formula, space group, method, volume [Å³/atom], observed
intermetallic NbRh₃, "Pm-3m, no. 221", HSEsol, 13.9, volume = 14.43 Å³/atom (diffraction)
Cd3As2, I41/acd, r2SCAN0, 25.7, "volume = 25.36 Å³/atom (100 K, diffraction)"
manganese metasilicate, "P2₁/c, no. 14", vdW-DF2, 12.5, volume = 11.39 Å³/atom (diffraction)
praseodymium dihydride, "Fm-3m, no. 225", PBE+D3, 13.9, volume = 13.99 Å³/atom (diffraction)
scandium germanide (Sc₅Ge₃), "P6₃/mcm, no. 193", revPBE+D3, 19.2, -
alpha-diniobium carbide, "Pnma, no. 62", RPBE, 14.3, -
gray arsenic, -, PBE, 22.7, "volume = 21.33 Å³/atom (78 K, diffraction)"
Ba3MgTa2O9, P-3m1, PBEsol, 13.5, volume = 13.65 Å³/atom (diffraction)
praseodymium hexaboride, "Pm-3m, no. 221", r2SCAN0, 10.1, volume = 10.00 Å³/atom (diffraction)
NiAs-type PtSn, P63/mmc, OFR2, 20.0, volume = 19.78 Å³/atom (diffraction)
intermetallic PdGa, "P2₁3, no. 198", r2SCAN, 14.8, "volume = 14.68 Å³/atom (295 K, diffraction)"
orthorhombic PtSi, Pnma, optB86b-vdW, 15.2, volume = 14.79 Å³/atom (diffraction)